[PBE] LiSn2C4 (No. 38): volume = 15.7 Å³ per atom
[r2SCAN] Hg2Mg4Se5Te (No. 156): volume = 28.3 Å³ per atom
[PET-OMAD-S (machine-learned potential)] InGaSb2 (No. 156), under 4.5 GPa pressure: volume = 29.0 Å³ per atom
[PET-MAD-S 1.6 (machine-learned potential)] Au2Pb (No. 227): volume = 21.8 Å³ per atom [experiment: volume = 20.75 Å³/atom (diffraction)]